Calculated properties

At the r2SCAN+rVV10 level, Mo$_{3}$WSe$_{3}$Te$_{5}$ (P3m1) shows a calculated max. energy gap near E$_{F}$ of 0.473 eV and a calculated occupied-unoccupied gap of 0.473 eV.

At the HSE06@PBE level, monoclinic hafnium oxide shows a calculated max. energy gap near E$_{F}$ of 5.811 eV and a calculated occupied-unoccupied gap of 5.811 eV. As measured, it has a band gap of 5.7 eV (monoclinic).

At the DFT (r2SCAN) level, S substituting for Cl in K2ClBr (R-3m) (1 in 7) shows a calculated max. energy gap near E$_{F}$ of 3.220 eV and a calculated occupied-unoccupied gap of 1.168 eV.

According to hybrid DFT (HSE06), Mg$_{3}$Pb$_{2}$As$_{2}$O$_{2}$ (I4/mmm) has a calculated max. energy gap near E$_{F}$ of 0.463 eV and a calculated occupied-unoccupied gap of 0.463 eV.

At the HSE06@PBE level, GaBP2 (R3m) (remark: doubtful) shows a calculated max. energy gap near E$_{F}$ of 1.228 eV and a calculated occupied-unoccupied gap of 1.228 eV.

At the HSE06@PBE level, the neutral V$_{O}$ defect in LiNbO3-type lithium tantalate (40-atom host supercell) shows a calculated max. energy gap near E$_{F}$ of 3.941 eV and a calculated occupied-unoccupied gap of 1.286 eV. In experiments on undoped LiTaO3 (R3c), the band gap is 4.71 eV (UV absorption edge).

At the HSEsol level, a neutral Ga-on-In antisite in InGaPAs (P3m1) (36-atom cell) shows a calculated max. energy gap near E$_{F}$ of 0.757 eV and a calculated occupied-unoccupied gap of 0.757 eV.

At the HSE06@PBE level, α-Ga4GeO8 (C2/m) shows a calculated max. energy gap near E$_{F}$ of 4.082 eV and a calculated occupied-unoccupied gap of 4.082 eV.